crystal & symmetry & system & method & remark & average volume per atom [Å³/atom] & measured \\
\hline
LuScB$_2$O$_6$ & R$\bar{3}$ & - & PET-OMAD-S (machine-learned potential) & - & 11 & - \\
Cu-Ni-Ga-Al compound CuNiGaAl & P4mm & - & SevenNet-l3i5 (machine-learned potential) & doubtful: it relaxed to a cell whose proportions differ from the given one's by over 8% & 13 & - \\
YCo3B2 & P6/mmm & at 15 GPa & PET-OMat-S (machine-learned potential) & - & 10 & YCo3B2 (P6/mmm) at ambient pressure: volume = 11.11 Å³/atom (diffraction) \\
Sr$_3$BPO$_3$ & P6$_3$/mmc & - & r²SCAN+D4 & - & 19 & volume = 19.02 Å³/atom (diffraction) \\